At the r²SCAN+rVV10 level, C7H4AgBrO3 (space group No. 14) shows a convex hull distance ΔE_hull of 262 meV atom⁻¹, a cohesive energy per atom of 5.10 eV/atom and a crystal density of 2.96 g/cm3. According to HSE06, La3Y5S8 (space group No. 166) has a calculated band gap of 0.00 eV. According to r2SCAN, Sc2MgPt4In (space group No. 123) has an unscreened Drude plasma frequency ħω_p of 6.30 eV, a lowest principal unscreened plasma frequency of 5.73 eV, a lowest plasmon excitation energy of 11.93 eV, a localized surface plasmon resonance quality factor −ε1/ε2 at 633 nm of 1.5, a total solar absorptance of an opaque surface of 30 % and a visible transmittance T_vis at a film thickness of 10 nm of 53 %. At the r²SCAN+rVV10 level, ordered Ba0.5Sr1.5Pt (space group No. 12) (remark: metallic, and in good metals electrons carry most of the heat) shows a Pugh ratio (K/G) of 2.23, a speed of longitudinal sound waves of 2.38 km s⁻¹, a shear sound velocity of 1.26 km s⁻¹, an average sound velocity of 1.41 km s⁻¹, a T_Debye of 123 K and a theoretical minimum κL of 0.24 W/(m K). According to r²SCAN+rVV10, Ca3Au2Bi2 (space group No. 65) has a ħω_p of 4.82 eV, an rms Fermi velocity ⟨v_F²⟩^(1/2) of 8.92 ×10⁵ m/s, a product of electrical resistivity ρ and carrier mean free path λ of 20.7 ×10⁻¹⁶ Ω m², a plasma frequency along the direction where it is lowest of 3.33 eV, a maximum plasma frequency of 6.79 eV and a resistivity–mean free path product along the best axis of 12.3 ×10⁻¹⁶ Ω m². At the r²SCAN+rVV10 level, Bi(N3)3 (space group No. 2) shows a K0 of 26 GPa. At the r²SCAN+U+rVV10 level, TlMnFe2Cl8 (space group No. 1) shows a CBM effective mass of 12.00 m_e. According to HSE06, LaSF (space group P4/nmm) has a calculated smallest direct band-gap energy Eg,dir of 2.41 eV and a calculated Eg (with SOC) of 2.38 eV. As measured, it has an optical gap of 3.0 eV (tetragonal, PbFCl type, diffuse reflectance) and a band gap of 2.71 eV (powder, diffuse reflectance). At the r2SCAN level, AgZn2Al (space group Pmm2) shows a mean Ag Bader volume of 18.4 Å³, a mean Zn Bader volume of 15.0 Å³ and a mean Al Bader volume of 13.0 Å³. At the r²SCAN+rVV10 level, Ca3BiTe (space group No. 64) shows a number of electrons outside the atoms per formula unit of 0.39. According to r2SCAN, Co3Ge (space group Pm-3m) has an unscreened Drude plasma frequency ħω_p of 6.00 eV, a lowest plasmon excitation energy of 18.59 eV, a localized surface plasmon resonance quality factor −ε1/ε2 at 633 nm of 0.27, a total solar absorptance of an opaque surface of 37 %, a visible transmittance T_vis at a film thickness of 10 nm of 25 % and an average interband contribution to Im(ε) in the 800–2500 nm range of 27. According to HSE06, Hf(HPO3)2 (space group P-3m1) has a calculated band gap of 6.71 eV. At the r2SCAN level, Sm2Pt6P3 (space group No. 141) shows a ħω_p of 3.43 eV, an rms Fermi velocity ⟨v_F²⟩^(1/2) of 4.11 ×10⁵ m/s, a product of electrical resistivity ρ and carrier mean free path λ of 18.6 ×10⁻¹⁶ Ω m², a plasma frequency along the direction where it is lowest of 1.18 eV, a maximum plasma frequency of 4.12 eV and a resistivity–mean free path product along the best axis of 13.0 ×10⁻¹⁶ Ω m². According to r²SCAN + SOC, CsMg2In2Cl7 (space group R32) has an energy separation of the spin-split valence bands of 0.00 meV and a spin splitting of the conduction band of 3 meV. At the r2SCAN level, Nb13Ru3 (space group No. 38) shows a colour parameter L* of 84, a CIE a* of 0.00, a b* value of 4 and a chroma in the CIE L*a*b* colour space of 4. According to r²SCAN+U, CoPtTeO6 (space group P42nm) has an effective mass of conduction electrons within the a–b plane of 0.54 m_e and an electron effective mass along the c axis of 0.77 m_e.